Simulation summary

Crystal	Space group	Case	Functional	Remark	Result	experiment
Rb$_{4}$GeS$_{4}$	P-43m	neutral Ge vacancy (VGe), 36-atom cell	DFT-PBEsol	-	average outward relaxation of the first-neighbor shell around the defect 0.765 Å; maximum atomic displacement in the host lattice 0.765 Å	-
InGaSb2	P3m1	-	PET-MAD-S 1.6+D3(BJ) (machine-learned potential)	without LO-TO splitting	maximum zone-center phonon frequency (no LO-TO splitting) 209 cm⁻¹	-
NiClI	R3m	2D sheet, 1 layer	r²SCAN+rVV10	doubtful	electron affinity (EA) 4.48 eV	-
NiAs-type NiTe(10-10)	-	3.4 Å film	DFT-PBEsol	-	average nearest-neighbor distance ⟨d$_{NN}$⟩ 2.576 Å; vertical distance between the film's topmost and bottommost nuclei 1.969 Å	-
Sn$_{3}$GeS$_{4}$Se$_{4}$	P3m1	2D sheet, 2 layers	vdW-DF-C09	doubtful	ionization potential 6.36 eV	-
2H-WS$_{2}$	-	-	rev-vdW-DF2	-	m$_{h}$* (harmonic average over directions) 0.686 mₑ	WS2 (single-layer 2H, P63/mmc): hole mass = 0.45 m_e (monolayer, doped, 85 K, ARPES)
Be$_{3}$ZnS$_{2}$Se$_{2}$(11-20)	R3m	7.2 Å film	PBE+U	doubtful: it includes the strain energy of another functional's geometry	specific surface energy 0.30 J/m2	-
Sb$_{2}$SeTe$_{2}$	P1	neutral Te vacancy (VTe) (site 1 of 4), 30-atom cell, from the pure elements	PBE+D3	doubtful: it includes the strain energy of another functional's geometry	ΔE$_{f}$ 1.48 eV	-
TaSiC2	P63mc	N substituting for C (next to 3 Si and 1 Ta), 6.25% N	DFT-PBEsol	-	density of states within about 0.4 eV of the Fermi energy 0.393 states/eV per atom	-
InGa$_{2}$AlP$_{4}$(010)	Cm	9.8 Å film	PET-MAD-S 1.6 (machine-learned potential)	-	specific surface energy 0.75 J/m2	-
Sr4PdPb	Pmn21	-	DFT-r2SCAN	doubtful: it includes the strain energy of another functional's geometry	formation enthalpy -0.52 eV/atom	-
WMoSe$_{4}$	Pmma	2D sheet, 1 layer	DFT (LDA)	-	ionization potential 5.24 eV	-